Computed values

According to LDA, an I_Se center (next to 2 Ti and 1 Zr) in a sheet of Se2Te2TiZr (25% I doping) (remark: doubtful) has a work function Φ of 5.0 eV.
According to PBEsol, the (101) surface of MnSn2 (I4/mcm, #140) (slab thickness = 4.1 Å) has a work function Φ of 4.3 eV.
According to revPBE, the (010) surface of Co3NiSi2 (P21/m) (5.5 Å film) has a work function Φ of 4.6 eV.
At the PBEsol level, the (110) surface of L10 CoNi (slab thickness = 8.6 Å) shows a work function Φ of 4.9 eV.
According to PBEsol, a slab cut parallel to the (110) plane of Fe (roughly 14 Å in thickness, outermost Fe sites occupied by Cu) has a work function Φ of 4.8 eV.
According to PBE, a slab cut parallel to the (001) plane of Ru (~9 Å thick) has a work function Φ of 4.8 eV.
At the PBE level, the (001) surface of HfPdSi (Pnma) (3.8 Å film) shows a work function Φ of 3.6 eV.
According to PBEsol, the (010) surface of TaNb (Cmmm) (13.9 Å film) has a work function Φ of 4.7 eV.
According to LDA, the (001) surface of rock-salt NZr (slab thickness = 9.1 Å) has a work function Φ of 2.6 eV. Measurements on NZr (Fm-3m) find a work function of 3.9 eV.
According to PW91, a slab cut parallel to the (001) plane of Ag2Sc (roughly 14 Å in thickness, outermost Ag sites occupied by Cu) has a work function Φ of 4.4 eV.
At the PBE+D3(BJ) level, a 2D slab of BaTe6Zr (Amm2, #38) (1 ML) (remark: doubtful) shows a work function Φ of 4.4 eV.
At the PBE level, the (001) surface of rock-salt CSn (slab thickness = 9.5 Å) shows a work function Φ of 4.1 eV.
According to PW91, the (001) surface of orthorhombic PtSi (Pnma, #62) (slab thickness = 6.0 Å) has a work function Φ of 4.7 eV. Experiment gives PtSi (Pnma) a work function of 5.4 eV (300 K).
At the rev-vdW-DF2 level, a 2D slab of NbTe4W (Cm, #8) (2-layer slab) shows a work function Φ of 5.1 eV.
At the PBEsol level, the (100) surface of Ir3Ni2 (C2/m, #12) (slab thickness = 7.5 Å) shows a work function Φ of 5.5 eV.
At the SCAN level, a 2D slab of C (R-3m, #166) (1 ML) (remark: doubtful) shows a work function Φ of 4.3 eV. When C (P63/mmc) is measured, the work function is 4.8 eV (film, 7 layers, Kelvin probe force microscopy in ultra-high vacuum).
According to rev-vdW-DF2, the (100) surface of Pt2Mo-type Ni2V (slab thickness = 3.7 Å) has a work function Φ of 4.7 eV.
At the r²SCAN level, the (0001) surface of trigonal Te (P3121, #152) (slab thickness = 4.0 Å) shows a work function Φ of 4.3 eV. When Te (A8, P3121) is measured, the work function is 4.76 eV (photoelectric).
At the PBE level, the (110) surface of ReS2TaTe2 (Imm2, #44) (slab thickness = 15.3 Å) shows a work function Φ of 4.7 eV.
At the PBEsol level, the (110) surface of TaTe4 (P4/mcc) (18.4 Å film) shows a work function Φ of 4.1 eV.
According to r²SCAN, the (11-20) surface of C2Si3Sn (P3m1, #156) (slab thickness = 3.5 Å) has a work function Φ of 4.5 eV.
According to WC, a slab cut parallel to the (10-10) plane of AgGeTi (thickness ≈ 12 Å, indices referred to the ordered cell, Pd substituted for the outermost Ag) has a work function Φ of 3.6 eV.
At the optB88-vdW level, a 2D slab of GeSb2SeTe3 (R3m, #160) (2-layer slab) (remark: doubtful) shows a work function Φ of 5.5 eV.
According to PBEsol, the (110) surface of rutile O2W (slab thickness = 14.0 Å) has a work function Φ of 5.2 eV. Experiment gives O2W (P21/c) a work function of 4.95 eV.